First-principles data

MACE-MPA-0 (machine-learned potential) predicts that Lu2RhCoC2 [Pmmm] has a volume per atom of 15 A^3/atom.
MACE-MPA-0 (machine-learned potential) gives Zr2Te3 [R-3] a volume per atom of 29 A^3/atom.
PET-MAD-S 1.6 (machine-learned potential) predicts that Cu3SbTe4 [R3m] (at 1.5 GPa) has a volume per atom of 27 A^3/atom.
DFT-LDA predicts that Sc2Ge2S5 [P-3m1] has a volume per atom of 20 A^3/atom.
DFT (PBEsol) gives SnSi2GeO8 [C2] (+2.4% uniaxial strain along [010]) a volume per atom of 16 A^3/atom.
DFT (PBEsol) gives TaMo3As4 [P-6m2] a volume per atom of 16 A^3/atom.
MACE-MPA-0 (machine-learned potential) predicts that Rb4Cl3Br [Pmmm] has a volume per atom of 33 A^3/atom.
When Y2O3 (Ia-3) is measured, the volume is 14.90 Å³/atom (295 K, diffraction). DFT (PBE) gives Y2O3 [R-3c] a volume per atom of 15 A^3/atom.
MACE-MPA-0 (machine-learned potential) predicts that NbNF [Cmmm] has a volume per atom of 13 A^3/atom.
Experiment gives PbZrO3 (Pbam) a volume of 14.25 Å³/atom (300 K, diffraction). DFT-LDA gives PbZrO3 [P4mm] a volume per atom of 14 A^3/atom.
rev-vdW-DF2 gives NbReS2Te2 [Pmn21] a volume per atom of 22 A^3/atom.
GFN1-xTB (tight binding) gives SnSi5C6 [P3m1] (+1.5% uniaxial strain along [11-20]) a volume per atom of 12 A^3/atom.
DFT (PBEsol) predicts that Sn3PbSeS3 [Pm-3m] has a volume per atom of 25 A^3/atom.
r²SCAN+D4 gives Zn2GaIn3O8 [R-3m] a volume per atom of 12 A^3/atom.
rigid-ion Morse (force field) gives MgZnGe4O10 [Amm2] a volume per atom of 11 A^3/atom.
Measurements on PbS (Fm-3m) find a volume of 26.15 Å³/atom (diffraction). rev-vdW-DF2 gives PbS [P6_3mc] a volume per atom of 27 A^3/atom.
DFT (PBE) gives ZrSiCSn [P3m1] a volume per atom of 19 A^3/atom.
MACE-MPA-0 (machine-learned potential) gives KBa2Ta3O9 [P-3m1] a volume per atom of 14 A^3/atom.
MACE-MPA-0 (machine-learned potential) gives TiPt2CoSi4 [Pm] a volume per atom of 14 A^3/atom.
SevenNet-0 (machine-learned potential) predicts that Mg3InAlO6 [R3m] has a volume per atom of 12 A^3/atom.
PET-OMat-S (machine-learned potential) predicts that Cd3SnS2Te2 [P4/mmm] (at 0.5 GPa) has a volume per atom of 26 A^3/atom.
DFT (PBE) gives W2N [I4_1/amd] a volume per atom of 12 A^3/atom.
Experiment gives NbN (Fm-3m) a volume of 10.47 Å³/atom (diffraction). SevenNet-l3i5 (machine-learned potential) gives zinc-blende NbN [F-43m] a volume per atom of 14 A^3/atom.
DFT (PBEsol) predicts that TaVSe5 [Cmcm] (at 6 GPa) has a volume per atom of 26 A^3/atom.